crystal & symmetry & system & functional & cell volume per atom [A^3/atom] & measured \\
\hline
Ni & Fm-3m & - & DFT-r2SCAN & 10.5 & volume 10.94 Å³/atom (293 K, diffraction) \\
FeCo$_{2}$CSn & No. 123 & - & DFT-PBE & 11.4 & - \\
KCu$_{2}$NbSe$_{4}$ & No. 40 & ε$_{biax}$ = -2.4% in the (001) plane & MACE-MPA-0 (machine-learned potential) & 26.5 & unstrained KCu2NbSe4 (Ama2): volume 25.42 Å³/atom (diffraction) \\
PdCuAuSn & No. 25 & - & PET-OMat-S (machine-learned potential) & 16.8 & - \\
CoNiAs$_{2}$ & No. 164 & ε_[11$\bar{2}$0] = -1.6%, uniaxial & DFT-PBE & 14.1 & - \\
GeScSbTe4 & I-4m2 & - & PET-MAD-S 1.6 (machine-learned potential) & 30.8 & - \\
SnSiO4 & C2/m & -1% biaxial strain in the (100) plane & DFT-PBEsol & 18.9 & - \\
Cd$_{5}$HgSe$_{6}$ & No. 156 & - & PET-OMat-S (machine-learned potential) & 30.1 & - \\